First-principles data

[r²SCANh] In26RhN27 in F-43m: mean atomic volume = 15.4 Å3/atom
[r²SCAN+rVV10] PtSb15Si16Te48 in P1: mean atomic volume = 32.1 Å3/atom
[HSE] Sr8Al12O24TeSe in P-43m: mean atomic volume = 17.8 Å3/atom
[r²SCAN] TlCaHfF7 in Cmcm: mean atomic volume = 16.2 Å3/atom
[r²SCAN+rVV10] CoZrF6 in R-3: mean atomic volume = 13.6 Å3/atom; vs experiment: volume 15.07 Å³/atom (diffraction)
[r²SCAN+rVV10] Sc2OsRh in Fm-3m: mean atomic volume = 16.3 Å3/atom
[r²SCAN] Y10OsAl3 in P63/mmc: mean atomic volume = 27.6 Å3/atom
[r²SCAN] Ba3Ag11 in Immm: mean atomic volume = 24.3 Å3/atom